Computed values

r2SCAN run on tetragonal LaCu2GaGe(100) surface (P4/nmm), 4.2 Å thick film finished: theoretical band gap = 0.00 eV
HSE06 run on rock-salt LaN (Fm-3m) finished: theoretical band gap = 0.62 eV
HSE06 run on V3Ru5 (Pbam), (100) surface, 7.8 Å film finished: theoretical band gap = 0.00 eV
PBEsol run on scheelite-type CaMoO4(101) surface, 4.7 Å thick film finished: theoretical band gap = 4.38 eV [measured: bulk CaMoO4 (I41/a): band gap 4.76 eV (single crystal, optical absorption edge)]
HSE06 run on tetragonal SrCa2Au(110) surface (P4mm), 10.6 Å thick film finished: theoretical band gap = 0.00 eV
HSE06 run on SrNiF4, (010)-oriented film, thickness: approx. 7 Å, indexing: ordered cell (remark: not the ground state) finished: theoretical band gap = 5.69 eV
HSE12s run on PtZn (Pmmn) finished: theoretical band gap = 0.00 eV
HSEsol run on ordered Hg0.75Zn0.25S, (010)-oriented film, around 8 Å in thickness, indices relative to the ordered structure's axes, outermost S exchanged for Te finished: theoretical band gap = 1.62 eV